Calculated properties

Q: What does PBE+D3 give for clinopyroxene CrGe2LiO6 in P2_1/c, monoclinic?
A: The stiffness matrix element C33 is 164 GPa, the stiffness matrix element C44 is 56.0 GPa and the stiffness matrix element C66 is 63.2 GPa.

Task: estimate the LAK result for K2AgIn3Se6 in C2/c (on the r2SCAN+rVV10 structure).
Answer: calculated E_gap 1.9 eV

Task: estimate the AM05 result for huntite-type gadolinium ferroborate.
Answer: unit cell dimension a 9.562 angstrom and cell parameter along the c axis 7.579 angstrom
Experiment gives it a = 9.52, c = 7.544 Å (297 K, diffraction).

Q: What does PBE+D3 give for lithium trihydrogen selenite (Li(H2SeO3)(HSeO3)) in Pc, monoclinic?
A: The average volume per atom is 11 Å^3/atom.
Experimentally, it has a volume of 10.77 Å³/atom (diffraction).

Q: What does optB88-vdW give for NaCl-type lanthanum monotelluride?
A: The average volume per atom is 34 Å^3/atom.
In experiments on it, the volume is 33.22 Å³/atom (diffraction).

Q: What does HSE06+D3 give for HfPtSn in F-43m?
A: The calculated minimum direct band gap is 2.51 eV.

Task: estimate the r2SCAN0 result for CaWO4 in I41/a (on the r2SCAN structure).
Answer: calculated minimum direct band gap 6.78 eV

Q: What does QSGW with the vertex give for cadmium tetraphosphide (CdP4) in P2_1/c, monoclinic (r2SCAN-optimized structure)?
A: The calculated E_gap is 1.1 eV.
Experiment gives it an optical gap of 1.0 eV (monoclinic, polycrystal, 300 K, optical absorption edge).

Q: What does optB88-vdW give for full-Heusler GeMnRu2?
A: The average volume per atom is 14 Å^3/atom.

Q: What does vdW-DF3-opt2 give for Li4GeS4 in Pnma?
A: The unit cell dimension a is 13.996 angstrom, the b lattice parameter is 7.697 angstrom and the cell parameter along the c axis is 6.131 angstrom.
In the lab, it shows a = 14.034, b = 7.755, c = 6.15 Å (diffraction, on the paper's own axes).

Task: estimate the optB86b-vdW result for gadolinium calcium oxoborate (Ca4GdO(BO3)3) in Cm, monoclinic.
Answer: stiffness matrix element C33 161 GPa, stiffness matrix element C44 26.6 GPa and stiffness matrix element C66 50.3 GPa

Task: estimate the HSEsol result for sodium metaborate (NaBO2) in R-3c, rhombohedral.
Answer: calculated minimum direct band gap 5.94 eV